First-principles data

Calculations on PuRu<sub>2</sub>Si<sub>2</sub> (Fmmm, No. 69) ((001)-plane biaxial strain: +3.6%, cell clamped out of plane) with r2SCAN (remark: not the ground state) yield a density of states within about 0.4 eV of the Fermi level of 0.683 states/eV per atom, a largest spin moment on one atom of 4.986 μB, an energy relative to the unstrained cell of 48.92 meV/atom and a mean in-plane stress, positive in tension of 12.26 GPa.

Calculations on Zr6AlSi (P-6m2) with r2SCAN yield a density of states within about 0.2 eV of the Fermi level of 0.594 states/eV per atom.

With r2SCAN, we obtain for MgB<sub>2</sub>GeO<sub>6</sub> (R-3, No. 148) a median energy of the optical transitions of 12.79 eV.

Calculations on CdPt<sub>5</sub>Pd<sub>2</sub> (I4/mmm, No. 139) with HSE06 yield a volume of 15.4 Å³/atom.

With TPSS, we obtain for BaBi<sub>2</sub>N<sub>2</sub> (I4/mmm, No. 139) a calculated band gap of 0.00 eV.

Calculations on Mn<sub>5</sub>SeTe<sub>4</sub> (I-4m2, No. 119) (AFM, alternating (100) planes) with HSE06 yield a magnetic moment of 0.00 μB/atom.

Calculations on Ba<sub>3</sub>OS<sub>2</sub> (P-3m1, No. 164) (P-3m1 ordering, 17% unlike pairs) with r2SCAN yield an energy relative to the P-3m1 order with 33% unlike pairs of -1.269 meV/atom.

With PET-OMAD-S (machine-learned potential), we obtain for Cu<sub>2</sub>Zn<sub>3</sub>Ga<sub>3</sub> (R32, No. 155) a shear modulus (Hill average) of 34.33 GPa, a Young's modulus (Hill average) of 91.42 GPa, an elastic constant C11 of 133.5 GPa, an elastic constant C12 of 67.32 GPa, an elastic constant C13 of 69.87 GPa and an elastic constant C33 of 132.9 GPa.

With r2SCAN, we obtain for NaLiZnO<sub>2</sub> (P3m1, No. 156) (-2.4% [0001] uniaxial strain) a hole mass (harmonic mean over directions) of 1.241 m_e, an energy relative to the unstrained cell of 2.114 meV/atom and a uniaxial stress, positive in tension of -2.461 GPa.

With HSE06, we obtain for Ca<sub>4</sub>SbBr<sub>5</sub> (C2/m, No. 12) (-1.5% [010] uniaxial strain) an electron effective mass of 0.46 m_e.

Calculations on MnTaSe<sub>3</sub> (P2<sub>1</sub>/m, No. 11) (at 2 GPa) with r2SCAN+rVV10 (remark: doubtful: this method may have relaxed the cell to another structure than the given one) yield a volume of 20.1 Å³/atom.

Calculations on Sc<sub>5</sub>Co<sub>4</sub>Ge (P4/mmm, No. 123) with LDA yield a density of states within about 0.2 eV of the Fermi level of 0.619 states/eV per atom and a largest spin moment on one atom of 0.000 μB.

Calculations on C<sub>4</sub>H<sub>5</sub>N<sub>3</sub>O<sub>2</sub> (P1, No. 1) with HSE06+D3 yield a volume of 9.6 Å³/atom. Experimentally, it has a volume of 9.69 Å³/atom (105 K, diffraction).

With r2SCAN, we obtain for BaAuP (I-4m2) (on the lattice of SrAuP) a calculated band gap of 0.00 eV.

With PBEsol, we obtain for CoPt7 (Fm-3m) (spins alternating (111) planes) a volume of 14.6 Å³/atom.

With PBEsol, we obtain for Fe4Co6NiPd5 (P-1) a calculated band gap of 0.00 eV.